## Hf4SnPbAs6 in I-42m, +1.6% biaxial strain in the (100) plane
HSE06 results
volume: 20.9 Å³ per atom

## La6N2Se3S in C2
r2SCAN results
volume: 24.5 Å³ per atom

## BaSr2In3Sn3H3 in R3
r2SCAN results
volume: 25.5 Å³ per atom

## Ba3Sr3B2P2O6 in P-6m2
MACE-MPA-0 (machine-learned potential) results
volume: 20.7 Å³ per atom

## PbAg2SiS3Se in P1
AM05 results
volume: 22.7 Å³ per atom

## Ga3Al3P2As4 in P3m1
r2SCAN results
volume: 22.0 Å³ per atom

## Ti2V3C4 in C2/m, at 8 GPa
PET-OMAD-S (machine-learned potential) results
volume: 9.7 Å³ per atom

## Nb2Fe3Sn2 in R3m
LDA results
volume: 15.1 Å³ per atom

## Ru4Al3Ge in P4/mmm
r2SCAN results
volume: 13.3 Å³ per atom

## wurtzite AlAs
PBEsol results
volume: 22.9 Å³ per atom
lab value: AlAs (F-43m): volume 22.67 Å³/atom (diffraction)

## MoN in P63/mmc, +1% uniaxial strain along [0001]
PBEsol results
volume: 9.9 Å³ per atom
lab value: unstrained MoN (P63mc): volume 10.01 Å³/atom (diffraction)

## PtTeF2 in P21/m
rev-vdW-DF2 results
volume: 17.7 Å³ per atom

## CdO in Pm-3n
r²SCAN+rVV10 results
volume: 20.1 Å³ per atom
lab value: CdO (Fm-3m): volume 12.94 Å³/atom (diffraction)

## HfZrS3Te in P3m1, +1.5% biaxial strain in the (0001) plane
optB88-vdW results
volume: 25.1 Å³ per atom

## Pt2Pd3 in I4/mmm
EAM (force field) results
volume: 14.7 Å³ per atom

## LaRu2As2 in I4/mmm
r2SCAN results
volume: 19.1 Å³ per atom

## Ra2LaAsO6 in Fm-3m
SOGGA results
volume: 15.0 Å³ per atom

## AcCuOTe in P4/nmm, -1% biaxial strain in the (001) plane
PBEsol results
volume: 20.8 Å³ per atom

## LiScCu4 in F-43m
r2SCAN results
volume: 13.8 Å³ per atom

## BaRh2AsP in I4mm
rSCAN results
volume: 20.8 Å³ per atom

## MoPt3 in Pmmn
SevenNet-0 (machine-learned potential) results
volume: 15.6 Å³ per atom

## V2Rh3 in Immm
HSE06 results
volume: 13.3 Å³ per atom

## B2 AuMg
HSE06 results
volume: 17.7 Å³ per atom
lab value: volume 17.31 Å³/atom (diffraction)

## In in Cmcm
PBEsol results
volume: 25.8 Å³ per atom
lab value: In (I4/mmm): volume 26.02 Å³/atom (diffraction)